DFT results

r2SCAN predicts that La2GdAu3In3 (Amm2) has a largest atomic moment of 7.13 μB, a magnetisation of 0.00 T, a size of the spin polarisation at Fermi level of 0.0 % and a lead of parallel spins over the best other order of -5 meV per magnetic atom.

PBE gives hexagonal lanthanum platinum boride (La$_2$Pt$_9$B$_6$) (P6/mmm) a largest atomic moment of 0.11 μB, a magnetisation of 0.02 T, a size of the spin polarisation at Fermi level of 14 % and a lead of parallel spins over the best other order of 8 meV per magnetic atom.

r2SCAN+U predicts that tetragonal rubidium chromium fluoride (RbCrF$_3$) (P4/mbm) has a largest atomic moment of 3.10 μB, a magnetisation of 0.00 T and a lead of parallel spins over the best other order of -4 meV per magnetic atom.

PBE predicts that monoclinic barium nickel manganese oxide (BaNiMn$_2$O$_6$) (C2/m) has a largest atomic moment of 2.41 μB, a magnetisation of 0.34 T and a lead of parallel spins over the best other order of -59 meV per magnetic atom.

r2SCAN+U gives rhombohedral zinc nickel cobalt oxide (ZnNiCo$_3$O$_8$) (R3m) a largest atomic moment of 1.03 μB, a magnetisation of 0.09 T and a lead of parallel spins over the best other order of 284 meV per magnetic atom.

r2SCAN+rVV10 gives trigonal Mg$_3$Fe$_2$O$_4$(OH)$_4$ (P$\bar{3}$m1) a largest atomic moment of 3.51 μB, a magnetisation of 0.00 T and a lead of parallel spins over the best other order of -284 meV per magnetic atom.

r2SCAN predicts that L21 Co$_2$TaSi has a largest atomic moment of 1.41 μB, a magnetisation of 0.68 T, a size of the spin polarisation at Fermi level of 65 % and a lead of parallel spins over the best other order of 6.9 meV per magnetic atom.

r2SCAN gives zincblende CrS (remark: the magnetic order is undecided) a largest atomic moment of 3.33 μB, a magnetisation of 0.00 T, a size of the spin polarisation at Fermi level of 0.0 % and a lead of parallel spins over the best other order of 0.0 meV per magnetic atom. When CrS (C2/c) is measured, the ordered moment is 3.4 μB (for Cr, 77 K).

r2SCAN+rVV10 gives Ta3VS6 (P6322) (remark: the magnetic order is undecided) a largest atomic moment of 1.80 μB, a magnetisation of 0.00 T, a size of the spin polarisation at Fermi level of 0.0 % and a lead of parallel spins over the best other order of -4 meV per magnetic atom.

r2SCAN+U gives cubic beryllium vanadium oxide (BeV$_4$O$_8$) (F$\bar{4}$3m) a largest atomic moment of 1.12 μB, a magnetisation of 0.00 T and a lead of parallel spins over the best other order of -9 meV per magnetic atom.

PBE gives YMnGe (Pnma) a largest atomic moment of 3.18 μB, a magnetisation of 0.00 T, a size of the spin polarisation at Fermi level of 0.0 % and a lead of parallel spins over the best other order of -135 meV per magnetic atom.

r2SCAN predicts that clinopyroxene CaMnGe$_2$O$_6$ has a largest atomic moment of 4.16 μB, a magnetisation of 0.00 T and a lead of parallel spins over the best other order of -13 meV per magnetic atom. Experimentally, CaMnGe2O6 (C2/c) has an ordered moment of 4.1 μB (for Mn, 1.4 K).

HSE06 predicts that hexagonal rubidium vanadium fluoride (RbVF$_3$) (P6$_3$/mmc) has a largest atomic moment of 2.21 μB, a magnetisation of 0.00 T and a lead of parallel spins over the best other order of -93 meV per magnetic atom.

r2SCAN+U predicts that monoclinic LiFeWO$_4$Cl (P2$_1$/m) has a largest atomic moment of 3.40 μB, a magnetisation of 0.00 T and a lead of parallel spins over the best other order of -21 meV per magnetic atom.

r2SCAN predicts that tetragonal NpOS (P4/nmm) has a largest atomic moment of 2.70 μB, a magnetisation of 0.71 T, a size of the spin polarisation at Fermi level of 100 % and a lead of parallel spins over the best other order of 4 meV per magnetic atom.

r2SCAN+rVV10 predicts that orthorhombic cesium cobalt palladium selenide (Cs$_2$CoPd$_2$Se$_4$) (Fmmm) has a largest atomic moment of 1.17 μB, a magnetisation of 0.00 T and a lead of parallel spins over the best other order of -6 meV per magnetic atom.